{"compound": "InGa3Se3S", "space_group": "P3m1", "system": "-1.2% biaxial strain in the (0001) plane", "method": "HSE06@PBE", "calculated bandgap energy [eV]": 1.79}
{"compound": "ordered In0.75Ga0.25P", "space_group": "P-43m", "system": "-1% [110] uniaxial strain", "method": "DFT (r2SCAN)", "calculated bandgap energy [eV]": 1.03, "experiment": "In0.75Ga0.25P (P63mc): band gap = 1.6 eV (nanostructure, 10 K, photoluminescence assigned to band-to-band emission)"}
{"compound": "ordered Zr0.5Hf0.5O2", "space_group": "P-4m2", "method": "DFT (LDA)", "calculated bandgap energy [eV]": 4.15}
{"compound": "AuCuNiSn", "space_group": "Pmn21", "system": "+1% uniaxial strain along [001]", "method": "DFT (PBEsol)", "calculated bandgap energy [eV]": 0.00}
{"compound": "Sr2ZrCAs4", "space_group": "C2/m", "method": "DFT (r2SCAN)", "calculated bandgap energy [eV]": 0.00}
{"compound": "ordered Ge0.5Si0.5O2", "space_group": "P21", "system": "(001) plane strained biaxially by +2%", "method": "HSE06@PBE", "calculated bandgap energy [eV]": 6.24}
{"compound": "TiSSe", "system": "atomically thin sheet, in the ZrSSe lattice", "method": "DFT (PBEsol)", "calculated bandgap energy [eV]": 0.19}
{"compound": "La2BiAlO6", "space_group": "C2/m", "method": "PBEsol0", "calculated bandgap energy [eV]": 4.13}